Relaxed structures from a DFT study of Li on Si's site in Si3N4 (P63/m)

They can include metastable forms and reference structures, such as a clean host or a free molecule. Learned potentials proposed many of the starting structures, and made any amorphous part.

A periodic cell (LiN48Si35, charge +1, net moment 4 μB), relaxed in HSE06 with forces of up to 0.21 eV/Å left:
84
Lattice="3.8028 -6.5866 5.8122 -7.6055 0 5.8122 -3.8028 -6.5866 -5.8122" pbc="T T T"
N -2.782 -8.78 -2.167
N -6.21 -6.404 -2.165
N -2.42 -4.619 -2.177
N -1.095 -11.045 -0.866
Si -3.604 -9.27 -0.721
N -5.176 -8.555 -0.719
N -9.007 -6.808 -0.734
N -1.448 -6.777 -0.723
Si -6.191 -5.435 -0.721
Si -1.587 -5.051 -0.711
N -4.794 -4.414 -0.685
N -1.386 -1.978 -0.74
Li -0.216 -10.505 0.745
N -7.597 -8.774 0.738
N -2.788 -8.775 0.732
N 0.024 -8.649 0.725
Si -6.013 -8.097 0.73
Si -8.982 -7.748 0.727
Si -1.429 -7.701 0.733
N -6.19 -6.375 0.733
N -2.409 -4.594 0.739
Si -3.996 -3.908 0.749
N -3.794 -2.194 0.707
Si -2.202 -1.525 0.724
Si -2.504 -12.051 2.197
Si -5.422 -11.666 2.163
N -3.839 -10.974 2.174
Si -3.613 -9.262 2.18
N -5.192 -8.551 2.191
N -9.014 -6.813 2.195
N -1.441 -6.775 2.187
Si -6.197 -5.433 2.185
Si 1.411 -5.407 2.179
Si -9.139 -5.093 2.22
Si -1.58 -5.048 2.186
N -7.575 -4.388 2.205
N -4.805 -4.411 2.186
N 0.015 -4.393 2.184
Si -7.379 -2.673 2.18
Si 0.217 -2.68 2.178
N -1.367 -1.974 2.181
N -1.1 -11.047 2.32
N -0.015 -8.791 3.548
N -6.237 -11.221 3.632
Si -7.803 -10.487 3.589
N -2.781 -8.776 3.624
Si 1.594 -8.122 3.61
Si -1.395 -7.736 3.62
N -6.188 -6.375 3.64
N 1.389 -6.407 3.608
N -2.422 -4.606 3.633
Si -4.004 -3.904 3.629
N -6.589 -2.167 3.631
N -3.798 -2.195 3.617
Si -2.208 -1.536 3.635
Si -5.181 -1.166 3.621
Si -0.199 -10.505 3.676
N -7.611 -8.773 3.724
Si -6.007 -8.094 3.651
Si -9.006 -7.743 3.656
Si -5.337 -11.681 5.043
N -3.769 -10.978 5.058
Si -3.578 -9.266 5.084
N -5.167 -8.564 5.091
N -1.404 -6.799 5.076
Si 1.304 -5.47 5.065
Si -6.21 -5.406 5.082
Si -1.61 -5.073 5.082
N -7.602 -4.384 5.087
N -4.825 -4.378 5.063
N -0.025 -4.393 5.095
Si -7.395 -2.667 5.084
N -6.098 -11.276 6.538
N -2.777 -8.766 6.535
Si -5.96 -8.038 6.535
Si -1.373 -7.747 6.53
N 1.405 -6.385 6.539
N -6.114 -6.326 6.535
N -2.444 -4.629 6.527
Si -4.014 -3.9 6.512
N -6.59 -2.165 6.538
N -5.171 -8.572 7.976
N -1.399 -6.797 7.982
N -4.81 -4.373 7.958

A periodic cell (LiN48Si35, charge +1, net moment 4 μB), relaxed in DD-RSH-CAM with forces of up to 0.21 eV/Å left:
84
Lattice="3.8028 -6.5866 5.8122 -7.6055 0 5.8122 -3.8028 -6.5866 -5.8122" pbc="T T T"
N -2.787 -8.78 -2.166
N -6.213 -6.402 -2.163
N -2.415 -4.623 -2.177
Si -3.992 -3.916 -2.129
N -1.094 -11.044 -0.873
Si -3.611 -9.269 -0.721
N -5.18 -8.552 -0.72
N -9.008 -6.815 -0.735
N -1.449 -6.782 -0.725
Si -6.188 -5.431 -0.721
Si -1.583 -5.057 -0.711
N -4.788 -4.414 -0.684
N -1.39 -1.975 -0.74
Li -0.211 -10.5 0.746
N -7.596 -8.775 0.735
N -2.793 -8.774 0.731
N 0.024 -8.637 0.727
Si -6.015 -8.092 0.73
Si -8.984 -7.755 0.726
Si -1.437 -7.698 0.734
N -6.187 -6.37 0.734
N -2.405 -4.599 0.739
N -3.795 -2.195 0.71
Si -2.206 -1.521 0.725
Si -3.989 -3.909 0.75
Si -2.506 -12.051 2.199
Si -5.419 -11.672 2.163
N -3.837 -10.974 2.174
Si -3.62 -9.26 2.179
N -5.196 -8.548 2.191
N -9.015 -6.819 2.194
N -1.443 -6.779 2.19
Si -6.193 -5.428 2.184
Si 1.414 -5.401 2.179
Si -9.131 -5.102 2.225
Si -1.577 -5.052 2.187
N -7.574 -4.388 2.203
N -4.799 -4.41 2.186
N 0.015 -4.392 2.184
Si -7.385 -2.673 2.18
Si 0.211 -2.679 2.18
N -1.37 -1.97 2.181
N -1.097 -11.046 2.327
N -6.232 -11.225 3.631
Si -7.794 -10.486 3.583
N -2.787 -8.778 3.623
N -0.016 -8.792 3.553
Si -6.013 -8.088 3.65
Si 1.589 -8.118 3.61
Si -1.398 -7.743 3.622
N -6.187 -6.369 3.641
N 1.386 -6.404 3.605
N -2.417 -4.61 3.633
Si -3.997 -3.906 3.628
N -6.593 -2.17 3.631
N -3.798 -2.198 3.616
Si -2.212 -1.531 3.635
Si -5.183 -1.173 3.622
N -7.611 -8.775 3.721
Si -9.008 -7.75 3.655
Si -5.329 -11.691 5.039
N -3.769 -10.977 5.059
Si -3.584 -9.265 5.084
N -5.171 -8.558 5.091
N -1.406 -6.804 5.077
Si 1.301 -5.471 5.062
Si -6.206 -5.4 5.081
Si -1.608 -5.078 5.083
N -7.602 -4.383 5.087
N -4.818 -4.378 5.061
N -0.025 -4.393 5.094
Si -7.402 -2.666 5.084
N -6.09 -11.288 6.538
N -2.783 -8.767 6.535
Si -5.956 -8.025 6.535
Si -1.376 -7.752 6.53
N 1.405 -6.38 6.538
N -6.113 -6.317 6.535
N -2.44 -4.632 6.529
Si -4.008 -3.901 6.509
N -6.595 -2.167 6.539
N -5.175 -8.566 7.976
N -1.399 -6.803 7.983
N -4.803 -4.373 7.956
